When Zn₃STe₂ in I-4m2 is calculated with HSE, the calculated band gap is 1.9 eV.
We ran PBE0@PBE on an ultrathin sheet of zirconium molybdate in P-3m1 (2-layer slab) and found that its calculated band gap is 5.7 eV.
When a film with its surfaces parallel to the (100) planes of calcium diazenide (approximately 9 Å thick, with Ba on the outermost Ca sites) is calculated with LDA, the calculated band gap is 0.0 eV.
When β-NaFeO2-type zinc germanium nitride(010) surface (9.6 Å slab) is calculated with GGA-PBE, the calculated band gap is 1.7 eV. In experiments on bulk ZnGeN2 (Pna21), the band gap is 3.42 eV (powder).
When Mg₂Zn₂S₃Se in P3m1 is calculated with r2SCANh, the calculated band gap is 3.1 eV.
We ran HSE06@PBE on InAlO₃ in R3c and found that its calculated band gap is 4.1 eV.
We ran RPBE on ordered Sn₀.₅Ge₀.₂₅Si₀.₂₅ in R3m and found that its calculated band gap is 0.0 eV.
When an ultrathin sheet of Janus PtSSe in P3m1 (1 ML) is calculated with MS2, the calculated band gap is 1.8 eV.
When ordered W₀.₅Mo₀.₅N(11-20) surface in P-6m2 (8.5 Å slab) is calculated with GGA-PBEsol, the calculated band gap is 0.0 eV.
We ran HSE06@PBE on ordered Sn₀.₂₅Si₀.₇₅O₂ in C2/m and found that its calculated band gap is 5.5 eV.
When a film with its surfaces parallel to the (0001) planes of lanthanum trialuminide (thickness: approx. 9 Å) is calculated with HSE, the calculated band gap is 0.0 eV.
We ran HSE on RuAl₂(110) surface in I4/mmm (13.3 Å slab) and found that its calculated band gap is 0.0 eV. As measured, bulk RuAl2 (Fddd) has a band gap of 0.3 eV (polycrystal, 95% dense, Arrhenius fit of resistivity above 500 K).
We ran GGA-PBE on a film with its surfaces parallel to the (11-20) planes of ordered Ga₀.₅Al₀.₅N (approximately 8 Å thick, with B on the outermost Ga sites) and found that its calculated band gap is 2.1 eV.
When an ultrathin sheet of β-gallium selenide in P6₃/mmc (4-layer slab) is calculated with HSE06@PBE, the calculated band gap is 1.9 eV. Experiment gives GaSe (P63/mmc) a band gap of 3.0 eV (film, doped, 2 layers, 77 K, scanning tunnelling spectroscopy).
We ran HSE on beta-tin nitride(0001) surface (6.9 Å slab) and found that its calculated band gap is 1.2 eV. As measured, bulk Sn3N4 (γ, spinel, Fd-3m) has a band gap of 1.55 eV.
We ran HSE on ilmenite-type potassium metaantimonate(11-20) surface (11.0 Å slab) and found that its calculated band gap is 3.9 eV.
We ran r²SCAN on AuCoAs₂ in P-3m1 and found that its calculated band gap is 0.0 eV.
We ran HSEsol on Ag₂TiWO₆ in R3 and found that its calculated band gap is 3.0 eV.
When RuPdGe₂(010) surface in Pmn2₁ (5.8 Å slab) is calculated with HSE03, the calculated band gap is 0.0 eV.
We ran LDA on the (110) surface of FeCoNi2B2 in Fmm2 (3.6 Å film) and found that its calculated band gap is 0.0 eV.
When TaZrS₄ in P2/m is calculated with GGA-PBE, the calculated band gap is 0.0 eV.
When the (001) surface of Mg2ZnO3 in Immm (13.6 Å film) is calculated with HSE, the calculated band gap is 2.8 eV.
We ran PBE+D3(BJ) on a sheet of ZrSnSSe3 in Cm (2 layers) and found that its calculated band gap is 0.0 eV.
When titanium orthosilicate(010) surface in Cmmm (9.4 Å slab) is calculated with r²SCAN, the calculated band gap is 1.0 eV.
When an ultrathin sheet of rhombohedral boron nitride (4-layer slab) is calculated with HSE, the calculated band gap is 5.4 eV. Measurements on BN (R3m) find an optical gap of 6.15 eV (film, 1 layer, 4 K, deep-UV reflectance contrast).
We ran GGA-PBEsol on a sheet of Al5InTe3Se3 and found that its calculated band gap is 1.8 eV.
We ran vdW-DF-C09 on PtTe(11-20) surface in R-3m (4.0 Å slab) and found that its calculated band gap is 0.0 eV. In experiments on bulk PtTe (R-3m), the band gap is 0 eV (a metal, no gap).
When an ultrathin sheet of ZrPtS₂Se₂ in Pm (1 ML) is calculated with HSE06@PBE, the calculated band gap is 1.2 eV.
We ran HSEsol on ordered In₀.₅Ga₁.₅O₃ in R3 and found that its calculated band gap is 3.8 eV. When In0.5Ga1.5O3 (alloy) is measured, the band gap is 4.55 eV (film).
When SnHfS₂Te₂ in P3m1 is calculated with PBE+D3(BJ), the calculated band gap is 0.0 eV.
We ran rev-vdW-DF2 on an ultrathin sheet of W₃SeS₅ and found that its calculated band gap is 1.9 eV.
When MgMnS2 in Cm is calculated with HSE (remark: not the ground state), the calculated band gap is 2.3 eV.